Calculated properties

Q: What does WC give for InGaPAs [No. 25] (remark: without LO-TO splitting)?
A: The highest-frequency Γ mode without LO–TO splitting is 321 1/cm.

Q: What does PET-OMat-S (machine-learned potential) give for Al4P3Sb [No. 8] (same cell size and shape as Ga4P3Sb) (remark: without LO-TO splitting)?
A: The highest-frequency Γ mode without LO–TO splitting is 423 1/cm.

Task: estimate the modified Tersoff (force field) result for hexagonal diamond elemental silicon (ε_biax = -2.25% in the (0001) plane, all other strains zero) (remark: without LO-TO splitting).
Answer: highest-frequency Γ mode without LO–TO splitting 650 1/cm
As measured, unstrained Si (4-layer polytype, P63/mmc) has a highest zone-centre phonon of 516 cm⁻¹ (powder, Raman at room temperature).

Task: estimate the SevenNet-0 (machine-learned potential) result for a sheet of C (remark: without LO-TO splitting).
Answer: highest-frequency Γ mode without LO–TO splitting 1383 1/cm

Task: estimate the DFT (PBE) result for Pb2SbBr [No. 156] (same cell size and shape as Pb2SbI) (remark: without LO-TO splitting).
Answer: highest-frequency Γ mode without LO–TO splitting 113 1/cm

Task: estimate the revPBE result for BaRu2Bi2 [I4/mmm] (remark: without LO-TO splitting).
Answer: highest-frequency Γ mode without LO–TO splitting 188 1/cm

Task: estimate the rev-vdW-DF2 result for boron nitride [No. 42] (-2% [010] uniaxial strain) (remark: without LO-TO splitting).
Answer: highest-frequency Γ mode without LO–TO splitting 1347 1/cm
In experiments on unstrained BN (hexagonal, AA' stacking, P63/mmc), the highest zone-centre phonon is 1366 cm⁻¹ (Raman spectroscopy).

Task: estimate the MACE-MPA-0 (machine-learned potential) result for Sr2LaTaAs4 [No. 12] (remark: without LO-TO splitting).
Answer: highest-frequency Γ mode without LO–TO splitting 176 1/cm